Simulation summary

According to r2SCAN+D4, Mg₅ZnS₆ (space group R3) has a V/N of 22 A^3/atom.
At the PBE level, CoNiSi₄ (space group R3̄m) shows a V/N of 13 A^3/atom.
According to PBE, Sc3Mn2Si3 (space group Cmcm) has a V/N of 16 A^3/atom.
According to LDA, TiVGe2Si2 (space group F222) has a V/N of 14 A^3/atom.
According to PBEsol, WMoS₃O (space group Imma) has a V/N of 16 A^3/atom.
At the PBEsol level, B2 AuMn (space group Pm3̄m) (remark: not the ground state) shows a V/N of 16 A^3/atom.
According to CHGNet 0.3.0 (machine-learned potential), TaNbO5 (space group C2/m) (at 1.5 GPa) has a V/N of 14 A^3/atom.
According to PET-OMat-S (machine-learned potential), orthorhombic tridymite (silica) (space group C222₁) has a V/N of 16 A^3/atom. As measured, SiO2 (C2221) has a volume of 15.08 Å³/atom (diffraction).
According to LDA, PtSb (space group P6₃/mmc) (at 7.5 GPa) has a V/N of 19 A^3/atom. As measured, PtSb (P63/mmc) at ambient pressure has a volume of 20.20 Å³/atom (diffraction).
According to PBE, willemite-II silicon nitride has a V/N of 10 A^3/atom. Measurements on Si3N4 (P63/m) find a volume of 10.39 Å³/atom (150 K, diffraction).
At the PET-MAD-S 1.6 (machine-learned potential) level, ordered Mg₀.₅Zn₀.₅Se (space group P4̄m2) (+0.5% biaxial strain in the (100) plane) shows a V/N of 25 A^3/atom.
According to PBE+D3, wurtzite InSb (space group P63mc) (+0.8% uniaxial strain along [1-100]) has a V/N of 36 A^3/atom. Experimentally, unstrained InSb (F-43m) has a volume of 34.12 Å³/atom (diffraction).
According to MACE-MPA-0 (machine-learned potential), Al₃Hf₂C₂N₃ (space group Imm2) has a V/N of 10 A^3/atom.
At the PBE level, rock salt titanium nitride shows a V/N of 10 A^3/atom. In experiments on it, the volume is 9.49 Å³/atom (diffraction).
At the GFN1-xTB (tight binding) level, ordered Si₀.₅Ge₀.₁₂₅Sn₀.₃₇₅ (space group P2) shows a V/N of 25 A^3/atom.
At the MACE-MPA-0 (machine-learned potential) level, TaWCo6 (space group P-6m2) (+2% biaxial strain in the (10-10) plane) shows a V/N of 12 A^3/atom.